Calculated properties

Q: What does r2SCAN meta-GGA give for cubic Cs2AgCoF6 in Fm-3m, #225?
A: The V/N is 17.0 Å^3/atom.

Task: estimate the r2SCAN+rVV10 result for tetragonal KOsO2F2 in I4/mcm, #140.
Answer: V/N 14.5 Å^3/atom

Task: estimate the r2SCAN meta-GGA result for SrPd2Zn in R-3m.
Answer: V/N 19.2 Å^3/atom

Experiment gives V2O5 (Pmmn) a volume of 12.91 Å³/atom (diffraction).
Task: estimate the r2SCAN meta-GGA result for V2O5 in I41 (no spin).
Answer: V/N 23.4 Å^3/atom

Experimentally, RbPbPS4 (P212121) has a volume of 26.44 Å³/atom (153 K, diffraction).
Q: What does r2SCAN meta-GGA give for orthorhombic RbPbPS4 in P2_12_12_1, #19?
A: The V/N is 27.7 Å^3/atom.

Q: What does rev-vdW-DF2 give for monoclinic indium monoselenide?
A: The V/N is 26.7 Å^3/atom.

Task: estimate the r2SCAN meta-GGA result for monoclinic AgTeS in Cc, #9.
Answer: V/N 26.6 Å^3/atom

Q: What does r2SCAN+U give for monoclinic AgVF7 in P2_1, #4?
A: The V/N is 15.1 Å^3/atom.

Task: estimate the r2SCAN meta-GGA result for orthorhombic SrUTi2O6 in Pmn2_1, #31.
Answer: V/N 12.0 Å^3/atom

Measurements on Cs2RbBiF6 (Fm-3m) find a volume of 22.96 Å³/atom (diffraction).
Q: What does r2SCAN meta-GGA give for Cs2RbBiF6 in Fm-3m?
A: The V/N is 23.6 Å^3/atom.

Q: What does r2SCAN meta-GGA give for tetragonal Li7P5 in I-42m, #121?
A: The V/N is 16.1 Å^3/atom.

Measurements on Li3N (P6/mmm) find a volume of 11.36 Å³/atom (diffraction).
Q: What does r2SCAN+rVV10 give for cubic lithium nitride?
A: The V/N is 7.6 Å^3/atom.

Experimentally, KCrO2 (R-3m) has a volume of 11.97 Å³/atom (diffraction).
Q: What does r2SCAN+rVV10 give for KCrO2 in P63/mmc?
A: The V/N is 11.8 Å^3/atom.

Task: estimate the r2SCAN meta-GGA result for tetragonal LaMn2As2 in I4/mmm, #139.
Answer: V/N 20.5 Å^3/atom

Q: What does r2SCAN+rVV10 give for ScAl(OH)6 in P21?
A: The V/N is 7.6 Å^3/atom.

Q: What does r2SCAN meta-GGA give for orthorhombic V2GaB2 in Pmmn, #59?
A: The V/N is 10.1 Å^3/atom.

Q: What does r2SCAN+rVV10 give for monoclinic TlScZrS4 in C2/c, #15?
A: The V/N is 23.8 Å^3/atom.

Task: estimate the r2SCAN meta-GGA result for tetragonal LiCr2F6 in P4_2nm, #102.
Answer: V/N 11.2 Å^3/atom

Q: What does r2SCAN+rVV10 give for CuInAs2S6 in P31c?
A: The V/N is 22.2 Å^3/atom.

Task: estimate the r2SCAN+U result for Ni(ClO2)(SeO4) in P-1.
Answer: V/N 14.3 Å^3/atom

Q: What does GGA-PBE give for CoNi in Pnma?
A: The V/N is 10.9 Å^3/atom.

Task: estimate the GGA-PBE result for hexagonal Cs2Zn3As3 in P-62m, #189.
Answer: V/N 35.3 Å^3/atom

Task: estimate the r2SCAN meta-GGA result for tetragonal BaMn2Si2 in I4/mmm, #139.
Answer: V/N 20.7 Å^3/atom

When Li2Se (Fm-3m) is measured, the volume is 18.05 Å³/atom (diffraction).
Task: estimate the HSE06 hybrid DFT result for antifluorite lithium selenide.
Answer: V/N 17.8 Å^3/atom

Task: estimate the r2SCAN+rVV10 result for orthorhombic RbNaTe3 in Cmc2_1, #36.
Answer: V/N 35.5 Å^3/atom

Task: estimate the r2SCAN meta-GGA result for orthorhombic ReIrGa2Al2 in F222, #22.
Answer: V/N 14.2 Å^3/atom

Q: What does r2SCANh give for cubic Cu4B12S7 in F4_132, #210?
A: The V/N is 12.8 Å^3/atom.

Q: What does r2SCAN meta-GGA give for tetragonal NaLi2AlF6 in P4_2/n, #86?
A: The V/N is 9.7 Å^3/atom.

Task: estimate the r2SCAN meta-GGA result for rhombohedral Li3OF in R-3m, #166.
Answer: V/N 8.6 Å^3/atom

Q: What does r2SCAN+rVV10 give for rhombohedral NiTe3 in R-3c, #167?
A: The V/N is 23.6 Å^3/atom.

As measured, ZrMo2O8 (Pmn21) has a volume of 17.87 Å³/atom (diffraction).
Task: estimate the r2SCAN meta-GGA result for ZrMo2O8 in Pmn21.
Answer: V/N 18.1 Å^3/atom

Q: What does GGA-PBEsol give for cubic Ti2Fe3BiSb in Fd-3m, #227?
A: The V/N is 15.3 Å^3/atom.